Task: estimate the r²SCAN result for chalcopyrite AgInSe2.
Answer: ΔE_f -0.54 eV atom⁻¹
When it is measured, the formation enthalpy is -241.8 kJ/mol.

Q: What does HSE06 give for Al (P6/mmm) (remark: without LO-TO splitting)?
A: The highest phonon wavenumber at q = 0 (without LO–TO splitting) is 335 cm-1.

Q: What does PBEsol give for CaC4S4 (I41/amd, #141) (remark: without LO-TO splitting)?
A: The highest phonon wavenumber at q = 0 (without LO–TO splitting) is 2143 cm-1.

Task: estimate the mBEEF result for MoNi3Zn2 (P4/mmm, #123).
Answer: DOS within ~0.2 eV of E_F 0.545 states/eV per atom

Q: What does r2SCAN+rVV10 give for WTe2 (R3m) (remark: without LO-TO splitting)?
A: The highest phonon wavenumber at q = 0 (without LO–TO splitting) is 244 cm-1.

Task: estimate the HSE06 result for InGa4P2As3 (R3m) (at 1 GPa).
Answer: calculated direct gap E_g,dir 1.503 eV

Task: estimate the r²SCAN result for AgAlO2 (P63/mmc) (remark: without LO-TO splitting).
Answer: highest phonon wavenumber at q = 0 (without LO–TO splitting) 807 cm-1
In the lab, AgAlO2 (3-layer polytype, R-3m) shows a highest zone-centre phonon of 711 cm⁻¹ (powder, Raman).

Task: estimate the optPBE-vdW result for MgI2 (R-3m, #166).
Answer: calculated direct gap E_g,dir 3.647 eV

Q: What does r²SCAN give for ZnAg2SiTe4 (I-42m, #121)?
A: The effective mass of electrons is 0.09 m₀.

Task: estimate the PBEsol+SOC result for AlB2-type NbB2 (-1.6% biaxial strain in the (10-10) plane) (remark: without LO-TO splitting).
Answer: highest phonon wavenumber at q = 0 (without LO–TO splitting) 859 cm-1

Task: estimate the HSE03+SOC result for AgCuZnSiTe4 (I-4, #82).
Answer: lowest q = 0 optical phonon frequency ν_opt (minus sign if imaginary) 45.78 cm-1

Task: estimate the PBEsol result for KBe2BO3F2 (R32, #155) (-2.25% biaxial strain in the (10-10) plane, other dimensions held).
Answer: static dielectric constant κ 5.4

Q: What does r²SCAN give for Ca3AgSn2 (P4/mmm)?
A: The bulk resistivity × MFP, c direction is 43.03 10⁻¹⁶ Ω m².

Task: estimate the r²SCAN result for rhombohedral KNbO3 (R3m).
Answer: static dielectric constant κ 33.5
Measurements on KNbO3 (perovskite, Amm2) find a static permittivity of 700 (298 K).

Q: What does r²SCAN give for BaSrCuAg (F-43m, #216) (on the lattice of BaSrPdAg)?
A: The mean nearest-neighbour distance is 3.370 angstrom and the ⟨d_NN⟩ (Cu site, 8-fold coordination) is 3.370 angstrom.

Q: What does PBEsol give for Hf2TaVC4 (Cmmm, #65) (remark: without LO-TO splitting)?
A: The highest phonon wavenumber at q = 0 (without LO–TO splitting) is 769 cm-1.

Task: estimate the r²SCAN result for Ag8CuNi (Cmmm, #65) (-3% biaxial strain in the (001) plane) (remark: doubtful).
Answer: E(ε) − E(0) 12.01 meV atom⁻¹

Task: estimate the r²SCAN result for ordered In0.6Ga0.4P0.4Sb0.6 (C2, #5) (remark: without LO-TO splitting).
Answer: highest phonon wavenumber at q = 0 (without LO–TO splitting) 332 cm-1

Q: What does PBEsol give for ordered Rb0.5K0.5TlS (Pm, #6)?
A: The mean high-frequency relative permittivity is 5.752 and the n_∞ (orientational average) is 2.398.

Q: What does HSE06 give for TiV2MoS6 (R3, #146)?
A: The DOS within ~0.2 eV of E_F is 0.368 states/eV per atom.

Q: What does WC give for ZrRhNiCu (Pmmm, #47)?
A: The DOS within ~0.2 eV of E_F is 0.316 states/eV per atom and the mean Fermi velocity ⟨v_F⟩ is 2.904 10⁵ m/s.

Task: estimate the r2SCAN-L result for ordered ZnS0.2Te0.8 (R3m, #160).
Answer: calculated direct gap E_g,dir 0.797 eV

Task: estimate the PET-OMAD-S (machine-learned potential) result for Si2GeGa (Cm) (remark: doubtful: it relaxed to a cell whose proportions differ from the given one's by over 8%).
Answer: ΔE_f 0.20 eV atom⁻¹

Task: estimate the r²SCAN result for Ni3Au3Pd2 (C222).
Answer: ΔE_f 0.06 eV atom⁻¹